Simulation summary

## tetragonal MgZn2SSe2 (I-4m2), tellurium substitutional on selenium, 1 in every 10 substituted
HSE results
calculated max. energy gap near EF: 2.847 eV
calculated electronic gap between occupied and empty levels: 2.847 eV

## rhombohedral Ge2Bi2Te5 (R3m), indium substitutional on germanium (site 2 of 2), 1 in every 8 substituted
r²SCAN results
remark: doubtful: the moment doesn't fit the electron count, so bands are partly filled on this k-mesh
calculated max. energy gap near EF: 0.341 eV
calculated electronic gap between occupied and empty levels: 0.000 eV

## orthorhombic lithium scandium titanium oxide LiScTi2O6 (Pmc21), neutral titanium-on-scandium antisite defect, simulation box of 40 atoms
DD-r2SCANH results
calculated max. energy gap near EF: 2.747 eV
calculated electronic gap between occupied and empty levels: 2.628 eV
M_tot per cell: 1 μ_B
highest spin magnetic moment among all atomic sites: 0.885 μ_B

## 4H-SiC (P63mc), W substituting for Si (site 1 of 2), 1 in 16
HSE results
calculated max. energy gap near EF: 1.346 eV
calculated electronic gap between occupied and empty levels: 0.782 eV
M_tot per cell: 2 μ_B
highest spin magnetic moment among all atomic sites: 0.936 μ_B
expt.: undoped SiC (4H, P63mc): band gap = 3.26 eV (indirect)

## orthorhombic silver thallium sulfide AgTlS (Pnma), neutral thallium interstitial, simulation box of 24 atoms
GGA-PBEsol results
calculated max. energy gap near EF: 0.293 eV
calculated electronic gap between occupied and empty levels: 0.000 eV

## chalcopyrite zinc tin phosphide, selenium substitutional on tin, 1 in every 10 substituted
GW (G0W0 from r2SCAN) results
calculated max. energy gap near EF: 1.078 eV
calculated electronic gap between occupied and empty levels: 1.078 eV
expt.: undoped ZnSnP2 (I-42d): band gap = 1.68 eV

## orthorhombic InAlPSb (P2221), arsenic substitutional on antimony, 25% As-doped
LC-ωPBE results
remark: doubtful: differences from other cells or methods may come from unequal k-meshes, smearings or other settings
calculated max. energy gap near EF: 5.303 eV
calculated electronic gap between occupied and empty levels: 5.303 eV

## wolframite-type ScNbO4 (P2/c), P substituting for O (next to 1 Nb and 2 Sc), 1 in 16
GGA-PBEsol results
calculated max. energy gap near EF: 0.649 eV
calculated electronic gap between occupied and empty levels: 0.185 eV
expt.: undoped ScNbO4 (monoclinic wolframite-type, P2/c): band gap = 4.8 eV (powder, UV-vis diffuse reflectance)

## LaLuO3 (Pnma)
WC results
calculated max. energy gap near EF: 4.098 eV
calculated electronic gap between occupied and empty levels: 4.098 eV
expt.: optical gap = 5.6 eV (perovskite)

## tetragonal ScGeTaO6 (P42nm), hafnium substitutional on scandium, 1 in every 4 substituted
HSE results
calculated max. energy gap near EF: 3.677 eV
calculated electronic gap between occupied and empty levels: 0.000 eV

## monoclinic Ga3Al4BN8 (Cm), neutral gallium-on-aluminum antisite defect (site 2 of 3), simulation box of 32 atoms
r2SCAN+D3(BJ) results
calculated max. energy gap near EF: 3.398 eV
calculated electronic gap between occupied and empty levels: 3.398 eV

## trigonal magnesium mercury zinc sulfide MgHg2Zn5S8 (P3m1), gallium substitutional on zinc (site 4 of 5), 1 in every 15 substituted
HSE results
remark: doubtful: the k-mesh, or the interpolation on it, may be too coarse
calculated max. energy gap near EF: 1.216 eV

## TiSiC2 (P-4m2), As substituting for C, 1 in 16
HSE results
calculated max. energy gap near EF: 1.377 eV
calculated electronic gap between occupied and empty levels: 0.000 eV

## Al5As3Sb2 (R3m)
HSE results
calculated max. energy gap near EF: 1.331 eV
calculated electronic gap between occupied and empty levels: 1.331 eV

## YGaO3 (C2/c), S substituting for O (site 1 of 3), 1 in 24
r²SCAN results
calculated max. energy gap near EF: 3.611 eV
calculated electronic gap between occupied and empty levels: 3.611 eV

## triclinic Cd5Zn2STe6 (P1), arsenic substitutional on tellurium (site 6 of 6), 1 in every 12 substituted
HSE results
calculated max. energy gap near EF: 1.453 eV
calculated electronic gap between occupied and empty levels: 0.000 eV

## rhombohedral barium lanthanum ruthenium oxide Ba2LaRuO6 (R-3), vanadium substitutional on ruthenium, 1 in every 4 substituted
HSE results
remark: not the ground state
calculated max. energy gap near EF: 2.315 eV
calculated electronic gap between occupied and empty levels: 2.315 eV
M_tot per cell: 9 μ_B
highest spin magnetic moment among all atomic sites: 1.895 μ_B

## tetragonal nickel tantalum oxide NiTaO4 (I41md), neutral tantalum vacancy, simulation box of 36 atoms
HISS results
remark: doubtful
calculated max. energy gap near EF: 1.025 eV
calculated electronic gap between occupied and empty levels: 1.025 eV
M_tot per cell: 5 μ_B
highest spin magnetic moment among all atomic sites: 1.214 μ_B

## germanium monosulfide, nitrogen substitutional on sulfur in a sheet, 11.1% N-doped
SCAN results
remark: doubtful: a missing or small moment may come from starting with too little spin, or none
calculated max. energy gap near EF: 2.025 eV
calculated electronic gap between occupied and empty levels: 0.000 eV

## orthorhombic lead(II,IV) oxide (Pbam), lutetium substitutional on lead (site 2 of 2), 1 in every 12 substituted
GGA-PBEsol results
calculated max. energy gap near EF: 0.680 eV
calculated electronic gap between occupied and empty levels: 0.000 eV
expt.: undoped Pb3O4 (P42/mbc): band gap = 2.1 eV (diffuse reflectance spectroscopy)

## triclinic bismuth tantalate (P-1), iron substitutional on tantalum (site 2 of 2), 12.5% Fe-doped
DSH results
remark: doubtful
calculated max. energy gap near EF: 2.521 eV
expt.: undoped BiTaO4 (P-1): band gap = 3.06 eV (powder, UV-vis diffuse reflectance)

## rhombohedral barium nickel oxide Ba3NiO4 (R-3c)
AK13 results
remark: doubtful
calculated max. energy gap near EF: 1.435 eV

## monoclinic cesium calcium manganese chloride CsCaMnCl6 (C2), selenium substitutional on chlorine (site 1 of 3), 1 in every 18 substituted
EV93 results
calculated max. energy gap near EF: 0.688 eV
calculated electronic gap between occupied and empty levels: 0.194 eV

## monoclinic gallium aluminum phosphide Ga2Al3P5 (C2)
mBEEF results
calculated max. energy gap near EF: 2.188 eV
calculated electronic gap between occupied and empty levels: 2.188 eV